{"compound": "NiAl (110)/Sb₂Te₃ monolayer contact", "method": "r2SCAN+rVV10", "remark": "the sheet didn't stay whole", "rigid work of separation [J/m^2]": 1.59, "interlayer spacing at the contact [angstrom]": 2.39, "work function Φ of the contact [eV]": 4.88, "vacuum level shift on adding the 2D layer [eV]": -0.408}
{"compound": "YCuGa₃", "space_group": "I4mm", "method": "r2SCAN", "energy liberated by reaction with solid Al [eV per Al atom]": 0.14, "relative mass increase Δm/m0 for the first Al uptake step [%]": 14.9}
{"compound": "film of RbDyO₂ (101̄4) on Dy₂O₃ (110)", "method": "r2SCAN+rVV10", "interface separation energy [J/m^2]": 1.36, "d_min (film–substrate) [angstrom]": 2.25, "interfacial dipole shift [eV]": -0.955}
{"compound": "F-43m ZnS(110) on I-42m Cu2ZnGeS4(001), fit 3", "method": "r2SCAN+rVV10", "interface separation energy [J/m^2]": 0.462, "d_min (film–substrate) [angstrom]": 2.23, "interfacial dipole shift [eV]": -0.0687}
{"compound": "film of WO₃ (001) on cubic LaAlO₃ (100)", "method": "r2SCAN+rVV10", "interface separation energy [J/m^2]": 1.38, "d_min (film–substrate) [angstrom]": 1.83, "interfacial dipole shift [eV]": 1.75}
{"compound": "film of BaF₂ (110) on cubic C (110), lattice match 2", "method": "r2SCAN+rVV10", "interface separation energy [J/m^2]": 0.312, "d_min (film–substrate) [angstrom]": 2.95, "interfacial dipole shift [eV]": -0.393}
{"compound": "1L-PtTeS/1L-HfSe₂", "method": "r2SCAN+rVV10 with HSE06 band edges", "CBO (PtTeS relative to HfSe₂) [eV]": -0.443}
{"compound": "Fd-3m YPt2(110) on Fm-3m Li3Sb(110), fit 2", "method": "r2SCAN+rVV10 with HSE06 band edges", "remark": "this method failed a lab check: a barrier's change between two metals on one substrate", "electron injection barrier [eV]": 0.438, "hole injection barrier [eV]": 0.591}
{"compound": "film of MgBr₂ (0001) on SrMg₂As₂ (0001)", "method": "r2SCAN+rVV10", "interface separation energy [J/m^2]": 0.199, "d_min (film–substrate) [angstrom]": 3.23, "interfacial dipole shift [eV]": -0.377}
{"compound": "strontium zinc oxide", "space_group": "Pnma", "method": "r2SCAN", "total magnetic moment per atom [μ_B/atom]": 0.00}
{"compound": "P63mc AlN(10-10) on Fm-3m TbN(100)", "method": "r2SCAN+rVV10", "interface separation energy [J/m^2]": 1.65, "d_min (film–substrate) [angstrom]": 1.97, "interfacial dipole shift [eV]": 1.53}
{"compound": "RbPrSe₂ (101̄4)/CuGaS₂ (101) heterojunction", "method": "r2SCAN+rVV10 with HSE06 band edges", "remark": "4f levels left out", "VBO (RbPrSe₂ relative to CuGaS₂) [eV]": -0.340, "CBO (RbPrSe₂ relative to CuGaS₂) [eV]": -0.00888}
{"compound": "zirconium trialuminide", "space_group": "P6₃/mmc", "method": "r2SCAN", "V/N [Å3/atom]": 17.2, "measured": "ZrAl3 (I4/mmm): volume 17.34 Å³/atom (diffraction)"}
{"compound": "TiO₂ (112) (I4₁/amd)/CaSb₂O₆ (101̄2) heterojunction", "method": "r2SCAN+rVV10 with HSE06 band edges", "VBO (TiO₂ relative to CaSb₂O₆) [eV]": 0.0185, "CBO (TiO₂ relative to CaSb₂O₆) [eV]": -1.19}
{"compound": "TiO₂ (110) (brookite type) with a Pd (111) overlayer", "method": "r2SCAN+rVV10", "remark": "this method failed a lab check: a work of adhesion's change between two substrates", "work of interfacial separation per unit area [J/m^2]": 0.970, "work of adhesion (capped at twice the metal surface energy) [J/m^2]": 0.965, "equilibrium contact angle [deg]": 119}
{"compound": "Fm-3m NaCl(100) on R-3m NaScO2(10-14)", "method": "r2SCAN+rVV10", "interface separation energy [J/m^2]": 0.320, "d_min (film–substrate) [angstrom]": 2.46, "interfacial dipole shift [eV]": 0.260}